MoRuRhCo in Pm, monoclinic, Va(Ru)[0] defect (next to 2 Co, 4 Mo, 4 Rh and 2 Ru), 32-atom cell, from the pure elements by DFT-r2SCAN (remark: doubtful: the cells may be in different spin or electronic states, so their differences needn't come from the stated change) -> formation energy 2.4 eV
Be2ZnTe3 in Cc, (010) surface, 12.2 Å film by DFT-PBEsol -> EA 3.5 eV
ZrNbAl4 in F-43m, cubic, Hf(Zr) defect, 1 in 4 by PBEsol+DMFT -> maximum long-time d-shell magnetic moment in the paramagnetic phase 0.087 Bohr magnetons, maximum short-time (τ = 0) d-shell moment 1.745 Bohr magnetons
YNi2Al3 in P6/mmm, Si substituting for Al (site 1 of 2), 1 in 18 by DFT-r2SCAN -> unit-cell edge length a 8.952 Å, c lattice constant 4.037 Å, average distance from the dopant site to its 8 nearest neighbors 2.565 Å, relative variation of the volume per atom -0.707 %
NbMoAlC in P63mc, hexagonal, Al(Nb)[0] defect, 32-atom cell, from the pure elements by MS-B86bl (remark: doubtful: it includes the strain energy of another functional's geometry) -> formation energy 1.4 eV
In2Sb4Te9 in Cm, monoclinic, freestanding sheet, 1 layer by sX-LDA -> calculated VBM–CBM gap 0.7 eV
ilmenite-type CaSnO3(10-11) surface, 9.1 Å film by SevenNet-0 (machine-learned potential) -> E_surf 1.2 J/m^2
alpha-OsP4 in P21/c, neutral P vacancy (next to 2 Os and 2 P), 30-atom cell, P-rich by DFT-r2SCAN -> formation energy 3.6 eV
MnFeNiGa in F-43m, cubic by DFT-r2SCAN -> net magnetization 1.0 μ_B/atom [observed: saturation moment per atom = 0.8625 μB (5 K, SQUID magnetometry)]
V3NiO8 in C2, monoclinic, H(i)[0] defect, 24-atom cell by HSE12s -> net magnetic moment of the simulation cell (spin only) 7 Bohr magnetons, maximum spin magnetic moment on a single atom 1.754 Bohr magnetons
La6AgGa(100) surface in I4/mmm, tetragonal, 13.3 Å film by DFT-r2SCAN -> E_surf 0.7 J/m^2
HgZn2SSe2 in I-4m2 by DFT-r2SCAN -> conduction-band effective mass 0.09 m_e
Sr2Pt4Al3Si in C222, orthorhombic, Ni(Al) defect (4-fold site), 1 in 9 by DFT-HSE06 -> N(E) within ~0.4 eV of EF 0.350 states/eV per atom
ZrNi2Si2 in I4/mmm, tetragonal, Pb(Ni) defect, 1 in 10 by DFT-PBEsol -> N(E) within ~0.4 eV of EF 0.455 states/eV per atom
Sc2WBiO8 in Cmmm, orthorhombic by DFT-r2SCAN -> unit-cell edge length a 6.712 Å, cell length b 6.868 Å, c lattice constant 6.519 Å
La2NiGa8 in Cmmm, orthorhombic, Sc(La) defect, 1 in 6 by DFT-PBEsol -> substitution energy E_sub 0.0 eV